Calculated properties

DFT (LDA) gives LiNbO3-type TiMgO3 a hole conductivity effective mass (directional harmonic mean) of 1.793 m_0.
DFT-PBEsol predicts that Ga2Al2N3P [P3m1] (+1.6% biaxial strain in the (0001) plane, other dimensions held) has a lowest ω_opt(Γ) (< 0 if imaginary) of 74.10 cm^-1.
PET-MAD-S 1.6 (machine-learned potential) gives TiTaNb4N6 [P-6m2] (remark: without LO-TO splitting) a highest-frequency Γ mode without LO–TO splitting of 678 cm^-1.
DFT (r2SCAN) predicts that rhombohedral Al6Cu2Nb3Ti [R3m, No. 160] has a volume per atom of 15.1 A^3/atom.
PET-MAD-S 1.6 (machine-learned potential) gives tetragonal NbHfTi2C4 [P4mm, No. 99] a heat of formation of -0.98 eV atom⁻¹.
BLYP predicts that cubic Au3PS4 [P-43m, No. 215] has a heat of formation of 0.10 eV atom⁻¹.
MS-B86bl predicts that cubic TaW3 [Pm-3n, No. 223] has a heat of formation of 0.12 eV atom⁻¹.
DFT (r2SCAN) gives trigonal WAl2O6 [P-31m, No. 162] (at 5 GPa) (remark: without LO-TO splitting) a highest-frequency Γ mode without LO–TO splitting of 900 cm^-1.
PET-OMat-S+D3(BJ) (machine-learned potential) gives B3N2As [I-4m2] a volume per atom of 8.1 A^3/atom.
SCAN gives hexagonal WTa3N4 [P-6m2, No. 187] (remark: doubtful: it includes the strain energy of another functional's geometry) a heat of formation of -0.98 eV atom⁻¹.
MACE-MPA-0 (machine-learned potential) predicts that MoSi2-type Ni2Ta has a volume per atom of 13.4 A^3/atom. When it is measured, the volume is 13.23 Å³/atom (diffraction).
rSCAN predicts that tetragonal Zr2P2S [I4/mmm, No. 139] has a volume per atom of 30.5 A^3/atom.
DFT-PBEsol predicts that orthorhombic MnNb5 [Cmmm, No. 65] has a lowest ω_opt(Γ) (< 0 if imaginary) of 127.8 cm^-1.
AM05 predicts that trigonal TiO2 [P3221, No. 154] has a volume per atom of 19.8 A^3/atom. In the lab, TiO2 (P42/mnm) shows a volume of 10.41 Å³/atom (diffraction).
DFT (r2SCAN) gives trigonal ordered In0.25Al0.75Sb0.5P0.5 [P3m1, No. 156] (+0.5% uniaxial strain along [1-100]) (remark: without LO-TO splitting) a highest-frequency Γ mode without LO–TO splitting of 436 cm^-1.
DFT-PBEsol gives InAlP2 [P-4m2] (at 0.5 GPa) (remark: without LO-TO splitting) a highest-frequency Γ mode without LO–TO splitting of 425 cm^-1.